First-principles data

| Compound | Space group | Case | Method | Remark | Result | observed |
|---|---|---|---|---|---|---|
| Y2RhNi | P4/mmm | - | DFT (PBEsol) | without LO-TO splitting | highest optical phonon frequency at Γ 204 1/cm | - |
| Al5N2P3 | R3m | - | DFT (PBEsol) | - | enthalpy of formation -0.61 eV/atom | - |
| Y3Ru2Pt | P4/mmm | - | DFT (PBEsol) | without LO-TO splitting | highest optical phonon frequency at Γ 220 1/cm | - |
| 2H-CuAlO2 | P6_3/mmc | -1.2% (11-20) biaxial strain | MACE-MPA-0+D3(BJ) (machine-learned potential) | - | atomic volume 9.9 Å³ per atom | unstrained CuAlO2 (P63/mmc): volume 9.99 Å³/atom (diffraction) |
| NbGa | Cmcm | - | PET-OMAD-S (machine-learned potential) | - | enthalpy of formation -0.37 eV/atom | - |
| ZrAgAl | P-6m2 | -0.75% uniaxial strain along [0001] | HSE06 hybrid DFT | - | min. optical phonon freq. at Γ (imag. as negative) 110.7 1/cm | - |
| V2NiPd5 | I4/mmm | - | PET-OMat-S (machine-learned potential) | - | atomic volume 14.2 Å³ per atom | - |
| Be3CdSe2Te2 | C2 | - | r2SCAN meta-GGA | - | relative permittivity ε_r (electronic contribution, averaged over directions) 6.605; direction-averaged n(0) 2.570 | - |
| Pd5Pb | R32 | - | DFT (PBEsol) | without LO-TO splitting | highest optical phonon frequency at Γ 197 1/cm | - |
| RbSnP | R3m | - | GW (G0W0 from PBE) | - | theoretical E_gap 1.13 eV | - |
| NbW2Au3 | P4/mmm | - | rev-vdW-DF2 | - | electronic density of states near the Fermi level (within about 0.2 eV) 0.809 states/eV per atom | - |
| Sc3ZnC | Pm-3m | - | MS0 | - | atomic volume 18.5 Å³ per atom | - |
| ordered ScZn0.5Cd0.5Sn | Amm2 | - | optPBE-vdW | doubtful: the cell and its end members may not have kept one structure | enthalpy of mixing ΔH_mix from the P63/mmc end members ScZnSn and ScCdSn 16.07 meV per atom | - |
| scheelite SrWO4 | I4_1/a | - | HSE06 hybrid DFT | - | theoretical direct band gap 6.010 eV | - |
| MgScCo3Ni | R3m | - | DFT (PBEsol) | - | net magnetization 0.54 μ_B/atom | - |
| Mg2HfO4 | C2/m | - | r2SCAN meta-GGA | - | lattice constant a 10.98 angstrom; length of lattice vector b 3.302 angstrom; unit cell dimension c 5.133 angstrom; density 5.416 g cm⁻³; mean nearest-neighbor separation 1.979 angstrom; conventional-cell β 106.4 ° | - |
| CaPtAl3 | I4mm | - | PET-OMAD-S (machine-learned potential) | - | c44 40.26 GPa; ν_VRH 0.326; longitudinal sound speed in the polycrystalline material 4.663 km s⁻¹; speed of sound (shear waves, polycrystal) 2.368 km s⁻¹; θ_D from elastic constants 294.5 K | - |
| NaYOsH6 | F-43m | under 8 GPa | DD-RSH-CAM | - | theoretical direct band gap 5.205 eV | - |
| CrNi4 | I4/m | - | DFT-LDA | - | atomic volume 10.1 Å³ per atom | - |
| ordered Sn0.125Ge0.75Si0.125 | P3m1 | - | HSE06 hybrid DFT | - | atomic volume 23.9 Å³ per atom | - |
| Ti2NbIr9 | P-3m1 | - | PET-OMAD-S (machine-learned potential) | - | speed of sound (shear waves, polycrystal) 3.154 km s⁻¹; θ_D from elastic constants 429.6 K | - |
| Cu2InBSe4 | I-4 | - | r2SCAN meta-GGA | - | directionally averaged hole effective mass (harmonic mean) 0.315 mₑ | - |
| BaAu2AgZn2 | C2/m | - | DFT (PBEsol) | - | electronic density of states near the Fermi level (within about 0.4 eV) 0.362 states/eV per atom; highest Gamma-point phonon wavenumber of the calculated cell 178.8 1/cm | - |
| Ta4W | R-3m | - | r2SCAN meta-GGA | - | min. optical phonon freq. at Γ (imag. as negative) 129.0 1/cm | - |